With LDA, we obtain for a sheet of GeSb2Te4 (R3m) (1 layer) a calculated Eg^dir of 0.537 eV. Calculations on wurtzite indium(III) arsenide(10-10) (P63mc, no. 186) (3.7 Å film) with HSE06+D3(BJ) yield a calculated Eg^dir of 2.104 eV. Experimentally, InAs (wurtzite, P63mc) has a band gap of 0.48 eV (nanostructure, 10 K, polarized photocurrent spectroscopy). Calculations on ordered Ge0.5Si0.5O2(100) (P-421m, no. 113) (6.5 Å film) with PBE yield a calculated Eg^dir of 2.897 eV. With LDA, we obtain for a slab model of the (100) surface of zirconium oxide (about 8 Å thick, with S for the outermost O) a calculated Eg^dir of 1.745 eV. Calculations on chalcopyrite AGS(110) (I-42d, no. 122) (12.0 Å film) with r2SCAN yield a calculated Eg^dir of 2.069 eV. In the lab, bulk AgGaS2 (chalcopyrite, I-42d) shows a band gap of 2.73 eV (300 K). Calculations on a sheet of BiSbTe3 (P2/m) (2 layers) with PBE+D3 yield a calculated Eg^dir of 0.516 eV. Calculations on cadmium(II) sulfide(10-10) (P63/mmc, no. 194) (9.9 Å film) with PBEsol yield a calculated Eg^dir of 0.689 eV. Measurements on bulk CdS (P63mc) find a band gap of 2.42 eV. Calculations on calcium chloride (Fm-3m, no. 225) with HSE06@PBE yield a calculated Eg^dir of 6.389 eV. In experiments on CaCl2 (Pnnm), the band gap is 10.5 eV (single crystal, XPS and quantum yield). Calculations on the (010) surface of SnGeSTe (Cm) (4.2 Å film) with HSE06@PBE yield a calculated Eg^dir of 1.927 eV. Calculations on beta-CdH2O2 with r2SCAN+rVV10 yield a calculated Eg^dir of 2.584 eV. Calculations on ordered Mg0.5Zn0.5O (R-3m, no. 166) with HSE06 yield a calculated Eg^dir of 4.491 eV. Experiment gives Mg0.5Zn0.5O (alloy, P63mc) a band gap of 4.5 eV (film). Calculations on α-TiNBr (Pmmn) with GLLB-SC yield a calculated Eg^dir of 1.636 eV. With HSE06, we obtain for a slab model of the (001) surface of rubidium tetrahydroborate (about 10 Å thick (on the ordered crystal's own axes), with Cl for the outermost H) a calculated Eg^dir of 2.415 eV. Calculations on alpha-lithium metaaluminate(11-20) (14.0 Å film) with HSE06@PBE yield a calculated Eg^dir of 5.250 eV. Calculations on titania(010) (Pnma, no. 62) (3.8 Å film) with HSE03 yield a calculated Eg^dir of 4.867 eV. In experiments on bulk TiO2 (anatase, I41/amd), the smallest direct gap is 3.5 eV. With HSE06, we obtain for SnPbSeTe (P4/nmm, no. 129) a calculated Eg^dir of 0.287 eV. Calculations on a sheet of PbF4 (I4/mmm) (3 layers) with PBE+D3 yield a calculated Eg^dir of 2.391 eV. With PBE0@PBE, we obtain for a sheet of δ-GaSe (P63mc) (4 layers) a calculated Eg^dir of 2.634 eV. Measurements on GaSe (P63mc) find a band gap of 3.5 eV (film, 1 layer, 77 K, scanning tunnelling spectroscopy). Calculations on hexagonal zinc(II) selenide(11-20) (4.0 Å film) with HSE06@PBE yield a calculated Eg^dir of 3.654 eV. In experiments on bulk ZnSe (wurtzite, P63mc), the band gap is 2.8 eV (0 K, direct). With HSE06@PBE, we obtain for ordered Na2Zn0.5Cd0.5S2 (I222, no. 23) a calculated Eg^dir of 3.055 eV. Calculations on lithium zinc antimonide (P63mc, no. 186) with HSE06@PBE yield a calculated Eg^dir of 1.108 eV. With PBE, we obtain for a sheet of Sn4Se5S3 (Cm) (2 layers) a calculated Eg^dir of 0.860 eV. With r2SCAN, we obtain for wurtzite cadmium selenide(10-10) (P63mc, no. 186) (14.9 Å film) a calculated Eg^dir of 1.484 eV. In the lab, bulk CdSe (P63mc) shows a band gap of 1.74 eV (300 K). With revPBE, we obtain for alpha-gallia (R-3c, no. 167) a calculated Eg^dir of 3.033 eV. In experiments on it, the smallest direct gap is 5.32 eV (corundum). With HSE06@PBE, we obtain for the (11-20) surface of Ca2NF (R-3m) (5.3 Å film) a calculated Eg^dir of 1.337 eV. With HSE06, we obtain for GeSb2Se4 (R3m) (remark: doubtful: the step to a band edge, which was taken from another method's bands, may not hold here) a calculated Eg^dir of 0.341 eV. With PBEsol, we obtain for a (001) film of NaCl (about 14 Å thick, with Li for the outermost Na) a calculated Eg^dir of 5.004 eV. With HSE06, we obtain for B2NP(11-20) (R3m, no. 160) (10.2 Å film) (remark: doubtful: the step to a band edge, which was taken from another method's bands, may not hold here) a calculated Eg^dir of 1.614 eV. Calculations on Ta2O5 (Cmmm) with PBEsol yield a calculated Eg^dir of 2.734 eV. Measurements on Ta2O5 (Amm2) find a band gap of 4.0 eV (powder, diffuse reflectance). With HSEsol, we obtain for theta-aluminium oxide(100) (11.6 Å film) a calculated Eg^dir of 6.118 eV. In the lab, bulk Al2O3 (α (sapphire), R-3c) shows a band gap of 8.8 eV. Calculations on rhombohedral aluminium carbide(11-20) (R-3m, no. 166) (6.7 Å film) with HSE06 yield a calculated Eg^dir of 2.488 eV. With HSE06@PBE, we obtain for ordered Ga0.5Al0.5P0.5Sb0.5 (R3m, no. 160) a calculated Eg^dir of 1.037 eV.